{"formula": "Be₆CuMn₂", "sg": "P-3m1, no. 164", "xc": "DFT-r2SCAN", "net spin moment [Bohr magnetons per atom]": 0.00}
{"formula": "Si3O4BrCl3", "sg": "C2", "xc": "DFT-r2SCAN", "crystal density [g/cc]": 1.86, "signed distance to the hull of all other phases (positive above) [meV atom⁻¹]": 12, "energy of cohesion [eV/atom]": 5.01}
{"formula": "KIOF₄", "sg": "Cm, no. 8", "xc": "DFT-r2SCAN", "crystal density [g/cc]": 3.51, "signed distance to the hull of all other phases (positive above) [meV atom⁻¹]": 23, "energy of cohesion [eV/atom]": 3.06}
{"formula": "Zn₂BaSb₂", "sg": "Pnma, no. 62", "xc": "DFT-r2SCAN", "net spin moment [Bohr magnetons per atom]": 0.00}
{"formula": "MnCoO₂", "sg": "P2₁/c, no. 14", "xc": "r2SCAN+U", "net spin moment [Bohr magnetons per atom]": 0.00}
{"formula": "Al₂ScBC", "sg": "P6₃/mmc, no. 194", "xc": "DFT-r2SCAN", "net spin moment [Bohr magnetons per atom]": 0.00}
{"formula": "copper cobaltite (CuCo₂O₄)", "sg": "I4₁/amd, no. 141", "xc": "DFT-r2SCAN", "net spin moment [Bohr magnetons per atom]": 0.00}
{"formula": "perovskite SrHfS3", "sg": "Pnma", "xc": "r2SCAN+rVV10", "reaction energy for loss of sulfur as a solid [eV/atom]": 2.09, "first-step mass loss due to S release [%]": 8.8}
{"formula": "CsSiBO₄", "sg": "Pna2₁, no. 33", "xc": "r2SCAN0", "calculated band gap [eV]": 8.32}
{"formula": "LaCoO3", "sg": "P21/c", "xc": "r2SCAN+U", "signed distance to the hull of all other phases (positive above) [meV atom⁻¹]": -28}
{"formula": "Al₇Se₁₀", "sg": "R32, no. 155", "xc": "HSEsol", "enthalpy of formation [eV/atom]": -0.97}
{"formula": "FeMnNiF₆", "sg": "Cm, no. 8", "xc": "r2SCAN+U", "enthalpy of formation [eV/atom]": -2.55}
{"formula": "NpSe₃", "sg": "Pm-3n, no. 223", "xc": "r2SCAN+rVV10", "remark": "the magnetic order is undecided", "net spin moment [Bohr magnetons per atom]": 0.75}
{"formula": "Ba2MgGe2O7", "sg": "P-421m", "xc": "DFT-r2SCAN", "crystal density [g/cc]": 4.72, "signed distance to the hull of all other phases (positive above) [meV atom⁻¹]": -17, "energy of cohesion [eV/atom]": 5.39}
{"formula": "pyrite-type rhodium diselenide", "xc": "DFT-PBE", "net spin moment [Bohr magnetons per atom]": 0.00}
{"formula": "Be₂Ir₂Gd", "sg": "I4/mmm, no. 139", "xc": "DFT-r2SCAN", "net spin moment [Bohr magnetons per atom]": 0.00}
{"formula": "TaZr₂HfTe₂", "sg": "P4mm, no. 99", "xc": "r2SCAN+rVV10", "atomic volume [Å³ per atom]": 23.9}
{"formula": "Au₂LaNaGe₂", "sg": "P-3m1, no. 164", "xc": "DFT-PBE", "net spin moment [Bohr magnetons per atom]": 0.00}
{"formula": "ReCsBr₂Cl₂", "sg": "C2/c, no. 15", "xc": "r2SCAN+rVV10", "net spin moment [Bohr magnetons per atom]": 0.00}
{"formula": "LuLiK₂P₂", "sg": "Ibam, no. 72", "xc": "r2SCANh", "enthalpy of formation [eV/atom]": -0.95}
{"formula": "PdNi₂O₃", "sg": "P-3m1, no. 164", "xc": "r2SCAN+U+rVV10", "crystal density [g/cc]": 7.67, "signed distance to the hull of all other phases (positive above) [meV atom⁻¹]": 171}
{"formula": "palladium diantimonide (PdSb₂)", "sg": "C2/m, no. 12", "case": "no spin", "xc": "DFT-r2SCAN", "atomic volume [Å³ per atom]": 26.0, "lab value": "PdSb2 (Pa-3): volume 22.51 Å³/atom (diffraction)"}
{"formula": "aluminum tantalate (AlTaO₄)", "sg": "I4₁md, no. 109", "xc": "DFT-r2SCAN", "crystal density [g/cc]": 7.30, "signed distance to the hull of all other phases (positive above) [meV atom⁻¹]": 42, "energy of cohesion [eV/atom]": 6.99, "lab value": "AlTaO4 (alumotantite, Pbcn): density 7.47 g/cm³"}
{"formula": "Be₂Os₃Si₄", "sg": "Fddd, no. 70", "xc": "DFT-r2SCAN", "crystal density [g/cc]": 10.82, "signed distance to the hull of all other phases (positive above) [meV atom⁻¹]": 227, "energy of cohesion [eV/atom]": 5.90, "D(E_F) [per eV per atom]": 0.55}
{"formula": "Mn₂GeRuO₆", "sg": "R-3, no. 148", "xc": "r2SCAN+U", "calculated lowest direct bandgap [eV]": 0.24}
{"formula": "MgPd", "sg": "P4/mmm", "xc": "DFT-PBE", "elastic shear modulus [GPa]": 38, "Young's modulus of elasticity [GPa]": 100}
{"formula": "Mn₂CuF₆", "sg": "Pca2₁, no. 29", "xc": "r2SCAN+U", "maximum on-site magnetic moment [Bohr magnetons]": 4.28, "saturation magnetization [T]": 1.02, "energy advantage of parallel spin alignment over the best alternative arrangement [meV per magnetic atom]": -37}
{"formula": "Cs₃VO₈C", "sg": "Cm, no. 8", "xc": "DFT-r2SCAN", "remark": "the crystal is unstable", "energy cost of O₂ loss [eV per molecule]": -0.57}
{"formula": "HgPtNa₂", "sg": "Fm-3m, no. 225", "xc": "DFT-r2SCAN", "net spin moment [Bohr magnetons per atom]": 0.00}
{"formula": "N2O4", "sg": "P-1", "xc": "r2SCAN+rVV10", "bulk modulus K [GPa]": 12, "lab value": "N2O4 (ionic nitrosonium nitrate): bulk modulus 45 GPa (zero-pressure value from equation of state)"}
{"formula": "Al₂Mg₃Bi₂Te₃", "sg": "Imm2, no. 44", "xc": "DFT-r2SCAN", "crystal density [g/cc]": 4.65, "signed distance to the hull of all other phases (positive above) [meV atom⁻¹]": 38, "energy of cohesion [eV/atom]": 2.97}
{"formula": "CrMnBeO₄", "sg": "P2₁/c, no. 14", "xc": "r2SCAN+U", "net spin moment [Bohr magnetons per atom]": 0.43}